Simulation summary

When A15 triniobium germanide ((111) biaxial strain, ε = -1%) is calculated with DFT (r2SCAN), the mean atomic volume is 16.9 Å^3/atom. Experiment gives unstrained Nb3Ge (Pm-3n) a volume of 17.25 Å³/atom (diffraction).
When monoclinic C₁₄H₈O₂ (#14) is calculated with PET-OMAD-S+D3(BJ) (machine-learned potential), the mean atomic volume is 9.5 Å^3/atom. Measurements on it find a volume of 9.96 Å³/atom (diffraction).
We ran hybrid DFT (HSE06) on Sc4ZrFe5 (P4/mmm) (at 6 GPa) (remark: doubtful) and found that its mean atomic volume is 17.4 Å^3/atom.
When Ba2CoPO6 (Fm-3m) is calculated with MACE-MPA-0 (machine-learned potential), the mean atomic volume is 12.3 Å^3/atom.
We ran GFN1-xTB (tight binding) on Al5PAs3Sb (Imm2) and found that its mean atomic volume is 22.2 Å^3/atom.
When tetragonal magnesium orthogermanate (#139) is calculated with rigid-ion Morse (force field), the mean atomic volume is 10.4 Å^3/atom. In experiments on Mg2GeO4 (Fd-3m), the volume is 10.01 Å³/atom (diffraction).
We ran SCAN on tetragonal MgPb₂S₂Se (#107) and found that its mean atomic volume is 25.1 Å^3/atom.
We ran MACE-MPA-0 (machine-learned potential) on tetragonal SrHg₄Ge₃ (#123) and found that its mean atomic volume is 25.6 Å^3/atom.